Computed values

crystal	symmetry	case	theory	remark	result	experiment
anti-NiAs-type niobium nitride	-	neutral nitrogen self-interstitial (N(i)), 36-atom host supercell, Nb-rich regime	DFT-PBE	doubtful: it includes the strain energy of another functional's geometry	defect formation enthalpy ΔH_f 7.1 eV	-
PbSi3C4	#156	-	PET-OMat-S (machine-learned potential)	-	polycrystalline shear modulus in the Voigt-Reuss-Hill approximation 122.7 GPa; VRH Young's modulus 294.4 GPa; elastic tensor component C11 338.4 GPa; elastic tensor component C12 78.24 GPa; elastic tensor component C13 59.02 GPa; elastic tensor component C33 404.8 GPa	-
ordered SnS1.5Se0.5	#26	sheet, 1 monolayer	DFT (LDA)	-	theoretical bandgap energy 0.9 eV	-
CaMn2PAs	#156	(11-20) slab, film thickness 7.5 Å	MACE-MPA-0 (machine-learned potential)	-	surface energy 1.0 J m-2	-
orthorhombic chromium vanadate	#63	molybdenum substituting for vanadium (Mo(V)), doped with 25% molybdenum	DFT-r2SCAN	-	net spin magnetization integrated over the cell 12.99 Bohr magnetons; maximum atom-resolved spin moment 2.970 Bohr magnetons	-
Ba3Al2Si2	#71	(010) slab, film thickness 7.7 Å	vdW-DF-cx	doubtful: it includes the strain energy of another functional's geometry	surface energy 1.1 J m-2	-
In2AlNP2	P3m1	(11-20) surface, 3.8 Å film	DFT-PBEsol	-	nearest-neighbor distance averaged over all atoms 2.184 Å; film thickness t from the outermost nuclear positions 2.879 Å; minimum interatomic distance 2.055 Å	-
ScSiGeNbO8	#119	-	PBE0	-	theoretical bandgap energy 5.5 eV	-
SnPb3S4	#221	-	PET-OMAD-S (machine-learned potential)	doubtful: the cell and its end members may not have kept one structure	energy relative to the composition-weighted average of PbS and SnS in their Fm-3m forms 2.660 meV per atom	-
TaWSSe3	#156	neutral sulfur monovacancy (V(S)), pure-element reservoirs, 24-atom supercell	PET-OMat-S (machine-learned potential)	doubtful: it includes the strain energy of another functional's geometry	defect formation enthalpy ΔH_f 3.0 eV	-
MnP-type nickel monosilicide	-	(100) slab, film thickness 10.2 Å	DFT-PBEsol	-	density of states N(E) averaged over approximately E_F ± 0.2 eV 0.430 states/eV per atom	-
2H-WSSe	#186	sheet, 2-layer slab	DFT-PBE	-	CBM effective mass 0.32 mₑ	-
InGa5Se6	Cm	sheet, 1 layer	r2SCAN+D3(BJ)	-	formation energy per atom -0.6 eV per atom	-
CoNiCdGe	P4mm	(110) surface, 8.0 Å film	DFT-PBEsol	-	WF 4.6 eV	-
zinc-blende GaSb	F-43m	(110) surface, 8.6 Å film	PBEsol+D3(BJ)	-	ionization potential 4.5 eV	ionisation energy = 4.91 eV ((110) face)
ZrN (zirconium nitride)	#194	(10-10) slab, film thickness 8.2 Å	DFT-PBE	-	WF 3.4 eV	ZrN (Fm-3m): work function = 3.9 eV
HfTiGe2	P21/m	-	PET-OMAD-S (machine-learned potential)	-	mean atomic volume 17 Å³ per atom	-
ordered TlInI0.25Cl0.75Br	#107	-	DFT (LDA)	-	hole eff. mass (directional harmonic avg.) 0.240 mₑ	-
TaNb3Al12	Pmmm	V substituting for Nb (site 2 of 2), 1 in 6	MACE-MPA-0 (machine-learned potential)	-	substitution energy 0.8 eV	-
SnGeO4	P-421m	(100) surface, 9.2 Å film	DFT-PBEsol	-	nearest-neighbor distance averaged over all atoms 1.898 Å; film thickness t from the outermost nuclear positions 9.028 Å; minimum interatomic distance 1.808 Å	-
ordered In0.5Ga0.5AlO3	#8	tin substituting for indium (Sn(In)), substituted fraction x = 1/4	DFT-PBEsol	-	substitution energy 1.3 eV	-
Ba2TiMnO6	Fm-3m	Na substituting for Ba, 1 in 8	DFT-PBEsol	not the ground state	unit cell dimension a 7.814 Å; mean dopant–neighbour distance over the 12 closest atoms 2.754 Å; relative change in volume per atom -0.820 %	-
HfTi2N3	#139	(110) slab, film thickness 4.4 Å	r2SCAN+rVV10	doubtful: it includes the strain energy of another functional's geometry	surface energy 1.9 J m-2	-
anatase iridium oxide	#141	(110) slab, film thickness 4.1 Å	DFT (LDA)	-	density of states N(E) averaged over approximately E_F ± 0.2 eV 0.881 states/eV per atom	-
CdZn3S2Se2	P3m1	(11-20) surface, 8.0 Å film	revPBE	-	electron affinity χ 3.8 eV	-
BiSbSe2Te	#12	sheet, 2-layer slab	PBE+D3(BJ)	-	hole eff. mass (directional harmonic avg.) 0.322 mₑ	-
CuInSe2 (copper indium diselenide)	#115	neutral selenium monovacancy (V(Se)), simulation box of 32 atoms	DFT-PBE	-	theoretical energy gap between occupied and unoccupied states 0.145 eV	-
CuPt-ordered In0.5Ga0.5Sb	-	neutral antimony-on-gallium antisite (Sb(Ga)), pure-element reservoirs, 28-atom supercell	PET-MAD-S 1.6 (machine-learned potential)	-	defect formation enthalpy ΔH_f 1.5 eV	-
InBNP	#160	(11-20) slab, film thickness 5.1 Å	DFT-PBEsol	-	WF 4.9 eV	-
Ti5VO10	#38	-	DFT-HSE06	-	maximum atom-resolved spin moment 1.694 Bohr magnetons	-
3R graphite (carbon)	-	neutral vacancy (V(C)), biaxially strained by -0.75% in the (0001) plane, supercell of 32 atoms, pure-element chemical potentials	MACE-MPA-0 (machine-learned potential)	doubtful: it includes the strain energy of another functional's geometry	defect formation enthalpy ΔH_f 7.0 eV	C (graphite, P63/mmc): vacancy formation energy = 7 eV (experimental estimate)
WTeSe	#12	-	PBE+D3(BJ)	-	mean interlayer distance 6.726 Å	-